Formula, Space group, System, experiment, Theory, Remark, Result
CrFe3Ir4, I4/mmm, "(100) surface, 7.5 Å film", -, PET-OMat-S (machine-learned potential), -, surface energy 2.74 J/m²
LaPtAs, P63/mmc, "neutral La vacancy, 24-atom supercell", -, optB88-vdW, -, density of states within about 0.4 eV of the Fermi level 0.445 states/eV per atom
Ag2HgSiSe4(100) surface, I-42m, 14.6 Å thick, -, PET-MAD-S 1.6 (machine-learned potential), -, surface energy 0.42 J/m²
Li2CdGeS4, Fmm2, -, -, HSE06+BSE, -, refractive index at 589 nm with excitons 2.472
zinc metasilicate, R3m, "N-for-O substitution (site 1 of 3), 8.33% N doping", -, WC, -, net spin moment of the cell 1 μB; largest spin moment on one atom 0.279 μB
SrBeSbH(11-20) surface, P3m1, 8.4 Å thick, -, r2SCAN+D3(BJ)-ATM, -, surface energy 0.90 J/m²
SnGeSb4Te8, Pm, "freestanding sheet, 1-layer slab", -, HSE06+D3(BJ), doubtful, electron affinity 5.05 eV
Ta6PtSn, Pm-3, "neutral Pt on the Sn site, 32-atom cell, chemical potentials of the pure elements", -, HSE, doubtful: it includes the strain energy of another functional's geometry, formation energy -2.07 eV
Nb8Rh, I4/mmm, "neutral Nb vacancy (next to 13 Nb and 1 Rh), 27-atom supercell", -, r²SCAN, -, density of states within about 0.4 eV of the Fermi level 0.879 states/eV per atom
Ru2Al3, I4/mmm, "Pd-for-Ru substitution, sublattice concentration 1/18", -, GGA-PBEsol, -, substitution energy -0.52 eV
Cd3Zn2Se2Te3(100) surface, Imm2, 4.3 Å thick, -, HSE12s, -, calculated smallest direct gap 2.519 eV
Ba4Bi2O, I4mm, "(100) surface, 10.4 Å film", -, GGA-PBEsol, "doubtful: the cells may differ in a second way, such as a distortion that only some of them made, so their differences needn't come from the stated change", calculated band gap 0.34 eV
PtAu3, P-6m2, "(11-20) surface, 7.0 Å film", -, GGA-PBEsol, -, work function 5.20 eV
CsKS(100) surface, P4/nmm, 12.6 Å thick, -, r²SCAN, -, ionization energy 3.10 eV
LaAg2Al2(100) surface, P4/nmm, 8.8 Å thick, -, HSE, -, density of states within about 0.2 eV of the Fermi level 0.454 states/eV per atom
Sr3Ga2As4, C2/m, -, -, GGA-PBEsol, -, volume 25.8 Å³ per atom
Al5NAs4, Cm, -, -, PET-MAD-S 1.6 (machine-learned potential), without LO-TO splitting, highest zone-center phonon 638 cm⁻¹
chromium monosilicide(110) surface, P4/nmm, 10.6 Å thick, -, HSE, doubtful: it includes the strain energy of another functional's geometry, surface energy 2.11 J/m²
YSc4In3N8, Pm, "O-for-N substitution (site 5 of 8), sublattice concentration 1/16", -, GAM, doubtful: it includes the strain energy of another functional's geometry, substitution energy -2.67 eV
FrAt, Pm-3m, "(110) surface, 16.5 Å film", -, LAK, -, ionization energy 4.87 eV
Sn2PtS6, C2/m, "sheet, 1 layer", -, HSE06@PBE, -, calculated band gap 2.32 eV
sodium iodate, Pnma, -, -, GGA-PBEsol, -, calculated band gap 3.65 eV
HfTa5C6, P4/mmm, "neutral C vacancy (site 2 of 4), 48-atom cell, chemical potentials of the pure elements", -, GGA-PBEsol, -, formation energy 0.82 eV
stannic sulfide, Fd-3m, -, "SnS2 (P-3m1): band gap 2.28 eV (single crystal, XPS and inverse photoemission)", r2SCAN+D3(BJ)-ATM+SOC, -, calculated widest gap near the Fermi level 1.500 eV; calculated gap between filled and empty levels 1.500 eV
Ta2RuNiSn2, I-42d, -, -, GGA-PBEsol, -, volume 18.4 Å³ per atom
Mg11YCu, C2/m, "Li-for-Mg substitution (next to 1 Cu, 9 Mg and 2 Y), 4.55% Li doping", -, r2SCAN+D3(BJ)-ATM, -, density of states within about 0.4 eV of the Fermi level 0.418 states/eV per atom
Ta3W2, I4/mmm, "Re-for-W substitution, sublattice concentration 1/10", -, HSE12s, -, density of states within about 0.4 eV of the Fermi level 0.742 states/eV per atom
O'3-sodium nickel dioxide(100) surface, -, 7.5 Å thick, -, r²SCAN, -, electron affinity 5.56 eV
Ca2AgSi3, Fmmm, "Pd-for-Ag substitution, sublattice concentration 1/4", -, rev-vdW-DF2, -, density of states within about 0.4 eV of the Fermi level 0.250 states/eV per atom
MgHfSn2, R-3m, "(10-10) surface, 4.8 Å film", -, r²SCAN, -, work function 4.15 eV
ScTiPt, P-62m, -, -, HSE, -, calculated band gap 0.00 eV
Bi2Sb4S2Te7, P3m1, "neutral Sb on the S site (6-fold site), 45-atom cell, chemical potentials of the pure elements", -, TM, doubtful: it includes the strain energy of another functional's geometry, formation energy 1.62 eV